Calculated properties

Cl1 Fe1 O1 (Pmmn) was studied in BEEF-vdW, where its isotropic shear modulus equals 20.3 GPa, its isotropic Young's modulus equals 51.2 GPa, its isotropic Poisson's ratio equals 0.261, its elastic constant C11 equals 117 GPa, its elastic constant C12 equals 51.8 GPa and its elastic constant C13 equals 11.7 GPa.

fluorite ThO2 was studied in PBE0, where its isotropic shear modulus equals 98.0 GPa, its isotropic Young's modulus equals 253 GPa, its isotropic Poisson's ratio equals 0.293, its elastic constant C11 equals 384 GPa, its elastic constant C12 equals 115 GPa and its elastic constant C13 equals 115 GPa. When it is measured, the shear modulus is 100 GPa (fluorite), the Young's modulus is 238 GPa (298 K), the Poisson's ratio is 0.28 (303 K, density 9700 kg/m3), the C11 is 367 GPa (fluorite, single crystal, 300 K, ultrasonic pulse-echo) and the C12 is 106 GPa (cubic, single crystal, 298 K).

Within PBE+D3, Bi1 I1 Te1 (P3m1) is found to have a lattice constant a of 4.343 Å and a lattice constant c of 6.831 Å. In the lab, Bi1 I1 Te1 (P3m1) shows a = 4.31, c = 6.83 Å (CdI2 type (C6)).

rhombohedral Sm was studied in r2SCAN meta-GGA, where its longitudinal speed of sound equals 2.94 km/s and its Debye temperature equals 175 K. Measurements on it find a longitudinal speed of sound of 2.875 km/s (293 K) and a Debye temperature of 169 K (low-temperature limit).

Al2 H2 O6 Si1 (Pnma) was studied in B3LYP, where its calculated least direct gap equals 7.75 eV.

Within DFT-LDA, La1 P12 Ru4 (Im-3) is found to have a lattice constant a of 7.990 Å. Measurements on La1 P12 Ru4 (Im-3) find a = 8.06 Å (powder).

V2GeC MAX phase was studied in SCAN, where its elastic constant C33 equals 308 GPa, its elastic constant C44 equals 172 GPa and its elastic constant C66 equals 89.9 GPa.

Within DFT-LDA, In4 P6 S18 (P2_1/c) is found to have a volume of 21.1 Å³/atom. In the lab, In4 P6 S18 (P21/c) shows a volume of 22.39 Å³/atom (diffraction).

L21 Ni2TiGa was studied in r2SCAN+D3, where its formation energy equals -0.58 eV/atom. When it is measured, the formation enthalpy is -170 kJ/mol, or -0.441 eV per atom (give or take 0.023, by high-temperature direct reaction calorimetry).

orthorhombic Ba2YCu3O7 was studied in BEEF-vdW, where its isotropic shear modulus equals 52.0 GPa, its isotropic Young's modulus equals 133 GPa, its isotropic Poisson's ratio equals 0.282, its elastic constant C11 equals 201 GPa, its elastic constant C12 equals 108 GPa and its elastic constant C13 equals 54.5 GPa. Experiment gives it a shear modulus of 38.9 GPa (207 K, bulk YBCO with microcracks), a Young's modulus of 189 GPa (orthorhombic, 300 K, TSMG-textured, AFM force spectroscopy) and a Poisson's ratio of 0.163 (4.2% porosity, nominal oxygen content).

Within SCAN, α-Ce3Al is found to have a formation energy of -0.23 eV/atom. Experiment gives it a formation enthalpy of -108 kJ/mol (powder, 300 K, direct isoperibol calorimetry).

Within r2SCAN0, Mn1 P1 S3 (C2/m) (at the r2SCAN+rVV10 geometry) is found to have a calculated least direct gap of 4.07 eV. Experimentally, it has a band gap of 3.0 eV.

Heusler Rh2MnGe (Fm-3m) was studied in vdW-DF2, where its spin moment of Rh equals 0.00 μB and its spin moment of Mn equals 3.63 μB.

Within optB86b-vdW, B1 Ni2 (I4/mcm) is found to have a volume of 8.7 Å³/atom. Measurements on it find a volume of 8.82 Å³/atom (diffraction).

Within LAK, covellite CuS (r2SCAN-optimized structure) is found to have a calculated band gap of 0.00 eV.

Within BEEF-vdW, Ca1 N2 Zn2 (P-3m1) is found to have a volume of 12.8 Å³/atom.

tetragonal Zn3P2 was studied in r2SCANh, where its calculated least direct gap equals 1.21 eV. In experiments on it, the band gap is 1.5 eV.

Sc5 Sn3 (P6_3/mcm) was studied in rVV10, where its lattice constant a equals 8.471 Å and its lattice constant c equals 6.098 Å. Experiment gives Sc5 Sn3 (P63/mcm) a = 8.35, c = 6.055 Å (diffraction).

α-BeH2 (Ibam) was studied in rev-vdW-DF2, where its bulk modulus equals 26 GPa.

Within revPBE+D3, perovskite KMgF3 (Pm-3m) is found to have a lattice constant a of 4.047 Å. In the lab, it shows a = 4.01 Å (E2_1 (perovskite type)).

Within PBE+D3, Ba2 Bi1 In1 S5 (Cmc2_1) is found to have a volume of 26.8 Å³/atom. Experimentally, it has a volume of 27.36 Å³/atom (293 K, diffraction).

Within HSE06+D3, η-AuSn4 (Ccce) is found to have a volume of 23.9 Å³/atom. When AuSn4 (Aea2) is measured, the volume is 24.84 Å³/atom (diffraction).

Within TASK, CuNb3O8 (P21/c) (on the r2SCAN structure) is found to have a calculated least direct gap of 0.96 eV. Experiment gives it a smallest direct gap of 1.45 eV (powder, optical absorption edge).

Within r2SCAN meta-GGA, marcasite FeTe2 (Pnnm) is found to have a formation energy of -0.07 eV/atom. In experiments on FeTe2 (Pnnm), the formation enthalpy is -17.2 kcal/mol (298 K).

Within r2SCAN meta-GGA, AlB2-type YB2 (P6/mmm) is found to have a lattice constant a of 3.299 Å and a lattice constant c of 3.866 Å. In the lab, it shows a = 3.304, c = 3.843 Å (polycrystal, X-ray diffraction).

Within optB86b-vdW, η-TiNi3 is found to have a bulk modulus of 205 GPa.

Within r2SCANh, Cr1 O4 Y1 (I4_1/amd) is found to have a volume of 13.1 Å³/atom. Experiment gives it a volume of 13.17 Å³/atom (diffraction).

Within PBE+D3, NaGe3P3 (Pmc21) is found to have a calculated least direct gap of 1.37 eV.

Within revPBE+D3, antiferroelectric orthorhombic NaNbO3 (Pbcm) is found to have a formation energy of -2.45 eV/atom. In the lab, it shows a formation enthalpy of -1287 kJ/mol, or -2.668 eV/atom (orthorhombic, 298 K).

Gd1 Mn1 O3 (Pnma) was studied in r2SCAN meta-GGA, where its formation energy equals -2.98 eV/atom.

B1 Co2 (I4/mcm) was studied in r2SCAN+D3, where its lattice constant a equals 4.903 Å and its lattice constant c equals 4.239 Å. As measured, B1 Co2 (I4/mcm) has a = 5.016, c = 4.221 Å (C16 type).

Within r2SCAN+rVV10, β-PbO2 (P42/mnm) is found to have a volume of 14.0 Å³/atom. In the lab, it shows a volume of 13.87 Å³/atom (diffraction).